DFT results

Crystal	Symmetry	Case	Method	Remark	Calculated band gap [eV]	experimental value
Sb4Se3S3	P2/m	sheet, 2 layers	hybrid DFT (HSE06)	-	0.7	Sb4Se3S3 (alloy, Pnma): band gap 1.33 eV (nanostructure, optical absorption)
4H-Ge	-	(0001) surface, H-terminated 13.4 Å slab	LAK	-	0.7	-
ordered Al0.25In0.25Ga0.5Sb0.75As0.25	Pm, monoclinic	-	hybrid DFT (HSE06)	doubtful: the step to a band edge, which was taken from another method's bands, may not hold here	0.0	-
ordered Rb2Se0.25S0.75	Pm-3m, cubic	-	HSE06@PBE	-	2.8	-
CuAl4	Immm, orthorhombic	-	DFT (PBEsol)	-	0.0	-
wurtzite AlP	P63mc, hexagonal	(10-10) surface, slab thickness = 13.4 Å	HSE06@PBE	-	2.5	bulk AlP (F-43m): band gap 2.45 eV (300 K, indirect)
GeHfSiO6	P1	-	hybrid DFT (HSE06)	-	6.3	-
SnPbGe2Se4	Pm, monoclinic	-	HSE06@PBE	-	1.2	-
YScInN3	I4mm, tetragonal	(110) surface, slab thickness = 7.0 Å	hybrid DFT (HSE06)	-	1.8	-
graphite (C)	P63/mmc, hexagonal	two-dimensional crystal, 2-layer	PW91	-	0.0	C (P63/mmc): band gap 0.0 eV (film, 1 layer, electrical transport in field-effect transistors)
In3Al5As8	Amm2	-	DFT-LDA	-	1.0	-
ordered Sn0.5Ge0.5S0.25Se0.75	Pm, monoclinic	two-dimensional crystal, 1 ML	DFT-LDA	-	0.8	-
beta-brass (CuZn)	Pm-3m, cubic	(110) surface, slab thickness = 12.5 Å	DFT (PBE)	-	0.0	bulk CuZn (Pm-3m): band gap 0 eV (metallic, no gap)
Al4BiAs2Sb	R3m, rhombohedral	(11-20) surface, slab thickness = 10.7 Å	PBE+D3	-	0.4	-
TaRuNiAl	P4mm, tetragonal	-	DFT (PBE)	-	0.0	-
monoclinic ZnWO4	-	(001) surface, slab thickness = 7.5 Å	DFT (PBEsol)	-	2.6	-
Ti4Ni3PtSi4	P-43m, cubic	-	DFT (PBE)	-	0.4	-
RbAgHfTe3	P21/m	(010) surface, 4.2 Å film	HSEsol	-	2.2	-
ordered Mg0.75Zn0.25GeTe3	Pm, monoclinic	-	DFT (PBEsol)	-	0.0	-
NaCl-type MgSe	-	-	HSE06@PBE	-	2.7	MgSe (zinc blende, F-43m): band gap 4.05 eV (300 K)
ZrSiO4	I-4m2, tetragonal	-	HSE06@PBE	-	5.2	ZrSiO4 (I41/amd): band gap 7.1 eV (estimate from synchrotron-excited luminescence spectra)
Li2TaNbO6	R3	-	DFT (r2SCAN)	-	4.6	-
zinc-blende GaN	F-43m	-	revTPSS	-	1.4	band gap 3.24 eV (zincblende, 300 K, direct)
ordered In2Sc0.5Al0.5As2N	P3m1, trigonal	-	hybrid DFT (HSE06)	-	0.0	-